Simulation summary

compound; space group; system; theory; volume [A^3/atom]; observed
alpha-lithium iodate; -; under biaxial strain of -1% in the (0001) plane; MACE-MPA-0+D3(BJ) (machine-learned potential); 13; unstrained LiIO3 (P63): volume 13.44 Å³/atom (diffraction)
InAlS3; No. 161; under biaxial strain of +1% in the (0001) plane; SevenNet-0 (machine-learned potential); 20; -
Sn3SeTe2; No. 164; under biaxial strain of -1.5% in the (0001) plane; PET-OMAD-S (machine-learned potential); 29; -
lanthanum gadolinium oxide; No. 156; -; r2SCAN; 15; -
thallium lead triiodide; No. 221; -; PET-OMAD-S (machine-learned potential); 47; TlPbI3 (Cmcm): volume 40.81 Å³/atom (diffraction)
Hf4VC5; R-3m; -; r2SCAN; 12; -
VMo2CrN4; P-3m1; -; MACE-MPA-0 (machine-learned potential); 9; -
B2 ScPt; No. 221; -; PET-OMAD-S (machine-learned potential); 17; volume 17.48 Å³/atom (diffraction)
Pb2SnSe3; No. 164; at 4 GPa; r2SCAN; 27; -
RuCoNiSi6; I4mm; at 6 GPa; r2SCAN; 13; -
LiGaSSe; No. 156; under biaxial strain of +1% in the (0001) plane; LDA; 20; -
LuSc5Ta2O14; No. 5; under biaxial strain of +2.4% in the (001) plane; PET-MAD-S 1.6+D3(BJ) (machine-learned potential); 12; -
Na2ZnPbO4; No. 20; -; MACE-MPA-0+D3(BJ) (machine-learned potential); 16; -
ordered WS1.25Se0.75; No. 156; -; PBE+D3(BJ); 18; -
Ta2W2CN3; P3m1; -; PBE; 11; -
Nb5N6; No. 193; under biaxial strain of -2% in the (11-20) plane; r2SCAN; 11; unstrained Nb5N6 (P63/mcm): volume 11.02 Å³/atom (diffraction)